- Nb2PtAl3 (Cmmm, no. 65): r²SCAN+SOC average volume per atom 15.9 Å³ per atom
- Ti2Sn (P6_3/mmc, no. 194), P = 12 GPa: HSE12 average volume per atom 16.5 Å³ per atom; vs experimental value: Ti2Sn (P63/mmc) at ambient pressure: volume 17.81 Å³/atom (diffraction)
- Mg2Pd3Sb (P-3m1), -2.4% biaxial strain in the (0001) plane: DFT-PBEsol average volume per atom 15.9 Å³ per atom
- Ba2Ag2Al (Immm, no. 71): DFT-HSE06 average volume per atom 31.3 Å³ per atom
- RbBrCl2 (P6_3/mmc, no. 194): PET-MAD-S 1.6 (machine-learned potential) average volume per atom 45.1 Å³ per atom
- CaHfGeO5 (C2/c, no. 15), (001) in-plane biaxial strain of +1%: MACE-MPA-0 (machine-learned potential) average volume per atom 13.9 Å³ per atom
- Ge2SeTe (R-3m, no. 166): DFT (LDA) average volume per atom 23.2 Å³ per atom
- Sc4As3Se (Cmmm): DFT-r2SCAN average volume per atom 20.5 Å³ per atom
- SnZn3Se3Te (P3m1): PET-OMat-S (machine-learned potential) average volume per atom 27.8 Å³ per atom
- TaAl3 (Pm-3m, no. 221): SCAN average volume per atom 15.6 Å³ per atom; vs experimental value: TaAl3 (I4/mmm): volume 15.75 Å³/atom (293 K, diffraction)
- BaAl2Se4 (Cccm): DFT-PBEsol average volume per atom 28.0 Å³ per atom
- PbS2 (Pnnm, no. 58): rVV10 average volume per atom 28.7 Å³ per atom
- tetragonal YNbO4: DFT-HSE06 average volume per atom 12.3 Å³ per atom; vs experimental value: YNbO4 (C2/c): volume 12.22 Å³/atom (diffraction)
- PdNiSn4 (R-3m, no. 166): DFT-PBEsol average volume per atom 21.1 Å³ per atom
- Ta3AsP2 (Fdd2, no. 43): DFT-PBEsol average volume per atom 16.0 Å³ per atom
- Ti4TaCo3 (P4/mmm, no. 123): PET-OMat-S (machine-learned potential) average volume per atom 14.3 Å³ per atom
- B1 HfN, -0.8% axial strain in the [111] direction: DFT (LDA) average volume per atom 11.0 Å³ per atom; vs experimental value: unstrained HfN (Fm-3m): volume 11.53 Å³/atom (diffraction)
- B20 NiSi (P2_13, no. 198), -2.4% axial strain in the [111] direction: HSEsol average volume per atom 10.8 Å³ per atom; vs experimental value: unstrained NiSi (Pnma): volume 12.10 Å³/atom (diffraction)
- NbTaMo4 (P3m1, no. 156): HISS average volume per atom 16.1 Å³ per atom
- Sc3HfZr2Ni6 (C2/m), -1% biaxial strain in the (001) plane: DFT-PBEsol average volume per atom 15.4 Å³ per atom
- B5N4Sb (I-4m2, no. 119): GFN1-xTB (tight binding) average volume per atom 8.1 Å³ per atom
- ZrHf2CN2 (Imm2): SOGGA average volume per atom 11.7 Å³ per atom
- O (P3_221, no. 154): rVV10 (remark: doubtful: it relaxed to a cell whose proportions differ from the given one's by over 8%) average volume per atom 11.9 Å³ per atom
- BaAg2As2 (I4/mmm): r²SCAN+SOC average volume per atom 23.5 Å³ per atom; vs experimental value: volume 23.02 Å³/atom (295 K, diffraction)
- Ga3Al2AsSb4 (R3m, no. 160), -1.6% axial strain in the [0001] direction: DFT-HSE06 average volume per atom 27.7 Å³ per atom
- NbCuAg (P6_3/mmc, no. 194): DFT-HSE06 average volume per atom 15.4 Å³ per atom
- Ca2CuAuGa (Cm): PET-OMat-S (machine-learned potential) average volume per atom 22.3 Å³ per atom
- CuSnAsSe (R3m, no. 160): DFT-PBEsol average volume per atom 23.9 Å³ per atom
- WSCl4 (P-1, no. 2), P = 1 GPa: rVV10 average volume per atom 24.2 Å³ per atom; vs experimental value: WSCl4 (P-1) at ambient pressure: volume 26.27 Å³/atom (diffraction)
- Sn2Pb3Si3 (Cmm2, no. 35), (001) in-plane biaxial strain of -0.5%: DFT-PBEsol average volume per atom 30.5 Å³ per atom
- MgCuIn (I4mm, no. 107): DFT-PBEsol average volume per atom 17.8 Å³ per atom
- chalcopyrite AgInS2, +1% axial strain in the [100] direction: DFT-r2SCAN average volume per atom 24.7 Å³ per atom; vs experimental value: unstrained AgInS2 (I-42d): volume 24.16 Å³/atom (diffraction)